{"formula": "Ga3SbS4", "sg": "I4/mmm", "xc": "DFT-PBE", "cell volume per atom [Å³ per atom]": 20.3}
{"formula": "CoPtGeSi", "sg": "P4mm, tetragonal", "xc": "LAK", "cell volume per atom [Å³ per atom]": 13.9}
{"formula": "CsAlMo2O8", "sg": "P-3m1", "xc": "DFT-PBEsol", "static εr": 6.4}
{"formula": "Cd3Se2Te", "sg": "P3m1, trigonal", "xc": "DFT (LDA)", "remark": "without LO-TO splitting", "maximum zone-center phonon frequency (no LO-TO splitting) [cm-1]": 197}
{"formula": "ordered Ga0.625Al0.375Te", "sg": "P3m1, trigonal", "xc": "LDA+SOC", "remark": "doubtful: the gap is so narrow that the bands may be crossed or inverted", "calculated minimum vertical band gap [eV]": 0.591}
{"formula": "GaTe", "case": "sheet", "xc": "DFT-HSE06", "calculated minimum vertical band gap [eV]": 2.762}
{"formula": "boron subarsenide (B6As)", "sg": "R-3m, rhombohedral", "xc": "DFT-r2SCAN", "heat of formation [eV atom⁻¹]": -0.21}
{"formula": "ordered AlP0.4As0.4Sb0.2", "sg": "R3m, rhombohedral", "xc": "GFN1-xTB (tight binding)", "remark": "without LO-TO splitting", "maximum zone-center phonon frequency (no LO-TO splitting) [cm-1]": 460}
{"formula": "GeSc2Te4", "sg": "R-3m", "xc": "r2SCAN+D3(BJ)", "lattice constant a [Å]": 3.915, "c lattice constant [Å]": 48.85, "mass per unit volume [g cm⁻³]": 5.169, "average nearest-neighbor distance ⟨dNN⟩ [Å]": 2.800}
{"formula": "ordered Cd0.5Zn0.5In2O4", "sg": "F-43m, cubic", "case": "+1% equibiaxial strain in (110)", "xc": "DFT-PBE", "calculated minimum vertical band gap [eV]": 1.146}
{"formula": "CuPt-ordered InAs0.5Sb0.5", "sg": "R3m, rhombohedral", "xc": "DFT-PBE", "mass per unit volume [g cm⁻³]": 5.369, "average nearest-neighbor distance ⟨dNN⟩ [Å]": 2.729, "lattice constant a [Å]": 4.533, "c lattice constant [Å]": 22.23, "average In-site bond length (4 nearest neighbors) [Å]": 2.778}
{"formula": "MgCdZnS3", "sg": "P3m1", "case": "+1.2% biaxial strain in the (0001) plane", "xc": "DFT-PBEsol", "hole effective mass mh* harmonically averaged over directions [m₀]": 0.478}
{"formula": "Li2TaNbO6", "sg": "R3", "case": "R3 order with 60% unlike pairs", "xc": "MACE-MPA-0 (machine-learned potential)", "cell volume per atom [Å³ per atom]": 12.2}
{"formula": "Hf4CN2", "sg": "I-4m2, tetragonal", "case": "[110] axis strained uniaxially by -2.25%", "xc": "WC", "calculated VBM–CBM gap [eV]": 0.00}
{"formula": "chalcopyrite copper aluminium diselenide", "xc": "DFT-PBEsol", "remark": "doubtful: it includes the strain energy of another functional's geometry", "heat of formation [eV atom⁻¹]": -0.56}
{"formula": "palladium (Pd)", "xc": "optB88-vdW", "cell volume per atom [Å³ per atom]": 15.2, "observed": "volume = 14.75 Å³/atom (diffraction)"}
{"formula": "CdSnO2", "sg": "P21/m", "case": "at 3 GPa", "xc": "PBE+D3(BJ)", "lattice constant a [Å]": 5.024, "unit-cell edge length b [Å]": 3.431, "c lattice constant [Å]": 7.701, "mass per unit volume [g cm⁻³]": 6.667, "average nearest-neighbor distance ⟨dNN⟩ [Å]": 2.119, "shortest Cd–neighbor distance in the first coordination shell [Å]": 2.238}
{"formula": "ordered Hf0.4Zr0.6O2", "sg": "C2/m, monoclinic", "case": "[001], [010] shear strain component = +4.5%", "xc": "SevenNet-0 (machine-learned potential)", "E_strain [meV atom⁻¹]": 4.711, "shearing stress [GPa]": 3.011}
{"formula": "ordered NbVGe0.5Si0.5", "sg": "P4mm, tetragonal", "case": "keeping the Hf2V2GeSi lattice", "xc": "DFT-PBE", "calculated VBM–CBM gap [eV]": 0.00}
{"formula": "CoNiO3", "sg": "R-3", "case": "-1.5% biaxial strain in the (0001) plane", "xc": "DFT-PBEsol", "strain along the (0001) plane normal [%]": 1.611}
{"formula": "Fe2Co3Ni3", "sg": "R-3m", "xc": "SevenNet-0 (machine-learned potential)", "shear modulus (VRH average) [GPa]": 42.22, "VRH Young's modulus [GPa]": 112.5, "single-crystal elastic constant C11 [GPa]": 219.9, "single-crystal elastic constant C12 [GPa]": 68.48, "single-crystal elastic constant C13 [GPa]": 35.02, "single-crystal elastic constant C33 [GPa]": 292.1}
{"formula": "sphalerite (zinc(II) sulfide)", "case": "[001], [110] shear strain component = +3.6%", "xc": "DFT-PBE", "calculated minimum vertical band gap [eV]": 1.910, "observed": "unstrained ZnS (β, F-43m): band gap = 3.54 eV (300 K)"}
{"formula": "CoVO4", "sg": "Cmmm", "xc": "DFT-r2SCAN", "electronic DOS in a window of about ±0.2 eV centered on the Fermi energy [states/eV per atom]": 0.385}
{"formula": "intermetallic Pd2Fe3", "sg": "I4/mmm, tetragonal", "xc": "EAM (force field)", "softest optical mode frequency at q = 0 (negative if unstable) [cm-1]": 124.0}
{"formula": "intermetallic NbBi", "sg": "I41md, tetragonal", "case": "+1.6% equibiaxial strain in (001)", "xc": "DFT-PBE", "cell volume per atom [Å³ per atom]": 23.6}
{"formula": "Mg2Pb3S4Se", "sg": "Imm2, orthorhombic", "case": "+2% equibiaxial strain in (001)", "xc": "DFT-PBEsol", "me* [m₀]": 0.24}
{"formula": "ordered Hf0.25Zr0.75N", "sg": "P4/mmm, tetragonal", "case": "-1.2% equibiaxial strain in (001)", "xc": "RPBE", "calculated VBM–CBM gap [eV]": 0.00}
{"formula": "CrB-type YGe", "sg": "Cmcm, orthorhombic", "xc": "PET-MAD-S 1.6 (machine-learned potential)", "heat of formation [eV atom⁻¹]": -0.99}
{"formula": "ordered In0.25Ga0.75Se0.75S0.25", "sg": "P3m1, trigonal", "xc": "r2SCAN+rVV10", "me* [m₀]": 0.15}
{"formula": "intermetallic PdAu4", "sg": "C2/m, monoclinic", "case": "-3% equibiaxial strain in (010)", "xc": "EAM (force field)", "cell volume per atom [Å³ per atom]": 16.3}
{"formula": "ordered In0.5Al0.5P", "sg": "P-4m2, tetragonal", "case": "[001] axis strained uniaxially by +1.6%", "xc": "DFT-PBEsol", "calculated minimum vertical band gap [eV]": 1.609, "observed": "In0.5Al0.5P (zincblende random alloy, F-43m): smallest direct gap = 2.6 eV (film, low-temperature optical absorption)"}
{"formula": "tin(IV) sulfide (SnS2)", "sg": "Fm-3m, cubic", "xc": "PET-OMat-S (machine-learned potential)", "cell volume per atom [Å³ per atom]": 23.1}